Simulation summary

When cubic aluminum monophosphide(110) surface (d_slab = 5.8 Å) is calculated with PBE, the calculated lowest direct bandgap is 0.581 eV. In experiments on bulk AlP (zincblende, F-43m), the smallest direct gap is 3.62 eV (298 K).
We ran HSE06 on a nanosheet of Sb2 Se1 Te2 in R3m (3 monolayers) (remark: doubtful) and found that its calculated lowest direct bandgap is 0.216 eV. In experiments on bulk Sb2 Se1 Te2 (alloy, R-3m), the band gap is 0.24 eV (300 K, infrared transmission).